First-principles data

Formula, Symmetry, System, measured, Functional, Computed VBM–CBM gap [eV]
Li2BrCl, P4/mmm, -, -, TPSS, 5.90
zinc blende GaN, F-43m, -, "band gap 3.3 eV (zincblende, low temperature)", PBEsol, 1.73
anatase TiO2, I41/amd, -, band gap 3.2 eV (anatase), GW (G0W0 from PBE), 3.58
CdTe, Cmc21, -, CdTe (phase not stated): band gap 1.5 eV (unstressed), LDA, 0.69
GaAl2P2As, I-4m2, -, -, GW (G0W0 from PBE), 2.13
zinc-blende GaAs, F-43m, at 1 GPa, "GaAs (cubic, F-43m) at ambient pressure: band gap 1.35 eV", LDA, 0.24
ordered Cd0.5Zn0.5Te, P-4m2, -, -, WC, 0.79
sphalerite ZnSe, -, "under biaxial strain of +2.4% in the (001) plane, other dimensions fixed", "unstrained ZnSe (cubic, F-43m): band gap 2.67 eV (300 K)", PBE, 0.92
marcasite-type FeSe2, Pnnm, -2% axial strain in the [001] direction, unstrained FeSe2 (Pnnm): band gap 0.9 eV, HSEsol, 1.35
ordered Sc0.25Al0.75N, P3m1, -, -, HSE06, 4.38
ordered Sc0.5Ga0.5N, R-3m, (0001) in-plane biaxial strain of +2%, -, PBE, 1.46
SrMg3O4, Pm-3m, -, -, PBEsol, 2.04